First-principles data

PbAg2Se2 in I4/mmm, #139 by LDA -> volume 21.4 Å³ per atom
Zr2Ag3 in P4/nmm, #129, +2% biaxial strain parallel to (100) by r2SCAN -> lowest zone-centre optic mode frequency (negative when imaginary) 52.11 cm-1
wurtzite InP in P63mc, -2.4% biaxial strain in the (11-20) plane, other dimensions held by WC -> elastic strain energy 15.39 meV atom⁻¹, average in-plane stress (tensile positive) -4.226 GPa
Rb2SrCd2O4 in C2/m, #12 by HSE06 (remark: doubtful: it includes the strain energy of another functional's geometry) -> formation enthalpy -1.46 eV atom⁻¹
Rb2MgCdF6 in Fm-3m by LDA -> calculated minimum direct band gap 4.921 eV
Be2ZnCdS4 in Pm, #6 by optPBE-vdW -> volume 18.5 Å³ per atom
La6MnZnN2 in I4/mmm, -2.4% biaxial strain in the (110) plane by MACE-MPA-0 (machine-learned potential) -> elastic strain energy 7.443 meV atom⁻¹, average in-plane stress (tensile positive) -1.975 GPa
Ga2AlN2Sb in Cm, #8 by HISS+SOC -> density of states within about 0.4 eV of the Fermi energy 0.142 states/eV per atom
BeS2 in Pa-3 by r2SCAN (remark: without LO-TO splitting) -> highest phonon wavenumber at q = 0 (without LO–TO splitting) 517 cm-1
BaCaAu2Sb2 in P-3m1, #164 by HSE06 -> calculated electronic band gap 0.00 eV
Ti2MnVPt4 in Cmmm, #65 by SevenNet-l3i5 (machine-learned potential) (remark: without LO-TO splitting) -> highest phonon wavenumber at q = 0 (without LO–TO splitting) 224 cm-1
RuGa2 in Fddd, #70, +0.75% biaxial strain parallel to (001) by PBEsol on HSE06 bands with spin–orbit coupling -> electron mobility (directional average, 300 K) 12.84 cm2/V·s, average in-plane electron mobility at room temperature (strain plane) 10.87 cm2/V·s, electron mobility μ_e normal to the strain plane at room temperature 16.77 cm2/V·s, directionally averaged hole mobility at room temperature 639.5 cm2/V·s, μ_h (strain-plane average, 300 K) 649.3 cm2/V·s, out-of-plane hole mobility at room temperature (normal to the strain plane) 619.8 cm2/V·s [measured: RuGa2 (Fddd): hole mobility = 129 cm²/(V s) (polycrystal, 95% dense, 1.1e+18 carriers per cm³, 300 K, Hall mobility, Hall effect)]
Ga2PAs in P3m1 by vdW-DF3-opt1 -> volume 21.4 Å³ per atom
Be3ZnSe4 in P-43m, #215, under 10 GPa pressure by PBEsol -> volume 16.4 Å³ per atom
ordered Zr0.5Ti0.5Au4 in P4/m, #83 by PBEsol (remark: without LO-TO splitting) -> highest phonon wavenumber at q = 0 (without LO–TO splitting) 209 cm-1
4H-silicon carbide, under 2.5 GPa pressure by HSE06 -> calculated minimum direct band gap 4.451 eV [measured: SiC (3C, F-43m) at ambient pressure: smallest direct gap = 6.0 eV (298 K)]